Computed values

Calculations on UFe2Si2 (space group I4/mmm) with PBEsol yield a lattice constant a of 3.904 Å, a lattice constant c of 9.152 Å, a density of 9.666 g/cm³, a mean distance to the nearest neighbour of 2.393 Å, a shortest distance from U to its first shell of neighbours of 3.006 Å and a longest distance from U to its first shell of neighbours of 3.386 Å. Experimentally, it has a = 3.951, c = 9.53 Å (ThCr2Si2 type).

With rVV10, we obtain for C2N4O4S3 (space group C2/c) (-2% biaxial strain in the (001) plane) a volume of 14 Å³ per atom. When unstrained C2N4O4S3 (C2/c) is measured, the volume is 15.61 Å³/atom (293 K, diffraction).

Calculations on Zr2PbB (space group R-3m) (on the lattice of Zr2GaB) with r²SCAN (remark: doubtful) yield a mean Fermi velocity of 5.395 10⁵ m/s.

With r²SCAN, we obtain for MgAsP (space group Pna2_1) a mean electron effective mass of 0.49 electron masses.

Calculations on RbKO6 (space group C2/m) with rSCAN yield a calculated band gap of 0.0 eV.

Calculations on VSn (space group I4/mmm) with r²SCAN yield a density of states within about 0.2 eV of the Fermi level of 0.764 states/eV per atom and a mean Fermi velocity of 3.100 10⁵ m/s.

With HSE06+D3, we obtain for CSe2 (space group Cmce) (at 1 GPa) a volume of 28 Å³ per atom.

Calculations on Mn5Co (space group P-62m) (+4.5% shear strain between [0001] and [11-20]) with r²SCAN yield a reflectance at 589 nm of 71.95 % and a refractive index at 589 nm of 4.902.